1. CoPt [#221]: LAK DOS near EF (about ±0.2 eV) 0.742 states/eV per atom, Fermi velocity averaged over the Fermi surface 4.405 10⁵ m/s, spin polarization near the Fermi level -69.31 %, largest local magnetic moment (spin contribution) 2.312 μ_B, total energy with respect to the P4/mmm structure 82.90 meV atom⁻¹ [lab value: CoPt (P4/mmm): ordered moment 1.7 μB (powder, for Co, neutron diffraction)]
2. Sn6PbSi3 [Cm]: DFT (PBEsol) volume 30.2 Å^3/atom
3. Mg2Mn9GaO16 [#160]: DFT (r2SCAN) largest local magnetic moment (spin contribution) 4.420 μ_B
4. chalcopyrite CuGaSe2 [#122], +3% biaxial strain in the (001) plane: WC E(ε) − E(0) 9.236 meV atom⁻¹, average in-plane normal stress (+ tensile, − compressive) 2.157 GPa
5. ordered Sn3.5Ge1.5C [#156]: PBE+SOC calculated E_gap 0.00 eV
6. Pb2P2O7 [P21/c], +4.5% biaxial strain in the (001) plane: GLLB-SC (remark: doubtful) CBM effective mass 1.14 m₀
7. rock-salt RbCl [Fm-3m]: PET-OMat-S (machine-learned potential) (remark: without LO-TO splitting) highest phonon wavenumber at q = 0 (without LO–TO splitting) 101 cm⁻¹ [lab value: RbCl (Fm-3m): highest zone-centre phonon 118 cm⁻¹ (film, far-infrared transmission)]
8. ZnTiIr2 [#225]: WC (remark: doubtful) DOS near EF (about ±0.2 eV) 0.103 states/eV per atom
9. Ge3SSe2 [#164]: DFT (PBEsol) ΔEf -0.25 eV atom⁻¹
10. BiPTa2O4S4 [#8]: DFT (PBE) volume 21.4 Å^3/atom
11. marcasite-type RuSb2, +2.4% biaxial strain in the (001) plane: PW91 (remark: doubtful: the gap is so narrow that the bands may be crossed or inverted) calculated direct band gap 0.500 eV [lab value: unstrained RuSb2 (orthorhombic marcasite-type, Pnnm): smallest direct gap 0.79 eV (single crystal, along c, infrared reflectivity)]
12. Mn3Ni2AgP3 [#38]: MACE-MPA-0 (machine-learned potential) (remark: without LO-TO splitting) highest phonon wavenumber at q = 0 (without LO–TO splitting) 343 cm⁻¹
13. Cu2CdSnTe4 [#121], -1.2% biaxial strain in the (001) plane: PET-OMAD-S (machine-learned potential) volume 29.3 Å^3/atom
14. γ′-TaCo3: PW91 bulk elastic modulus 254 GPa
15. MoFeB8 [#12]: PET-OMat-S (machine-learned potential) (remark: without LO-TO splitting) highest phonon wavenumber at q = 0 (without LO–TO splitting) 896 cm⁻¹
16. Fe3Co3Ga2C [#99]: DFT (PBE) volume 11.2 Å^3/atom
17. β-tridymite SiO2 [P63/mmc], +1.2% biaxial strain in the (0001) plane: AM05 calculated direct band gap 6.031 eV [lab value: unstrained SiO2 (P42/mnm): optical gap 8.75 eV (single crystal, 290 K, optical absorption threshold)]
18. Sr2TiMnO6 [#123]: PET-OMat-S (machine-learned potential) (remark: not the ground state) elastic constant C44 105.0 GPa
19. YInN2 [R-3m]: DFT (PBE) harmonic mean of the directional hole effective masses 0.642 m₀, GH 76.38 GPa, Hill Young's modulus EH 197.1 GPa, elastic constant C11 301.9 GPa, elastic constant C12 99.17 GPa
20. Hf2ZrTiN4 [#8], -1.5% biaxial strain in the (001) plane: DFT (LDA) volume 10.6 Å^3/atom
21. Nd3NiGa10 [#47]: DFT (PBE) volume 20.1 Å^3/atom
22. LaBiTi2O6 [#123], at 8 GPa: PET-OMat-S (machine-learned potential) volume 12.0 Å^3/atom
23. ZrNbSi2 [#26]: DFT (PBEsol) ΔEf -0.81 eV atom⁻¹
24. CoAgAl2 [P4/mmm]: DFT (LDA) DOS near EF (about ±0.2 eV) 0.465 states/eV per atom, Fermi velocity averaged over the Fermi surface 4.923 10⁵ m/s, spin polarization near the Fermi level -5.73 %, largest local magnetic moment (spin contribution) 0.379 μ_B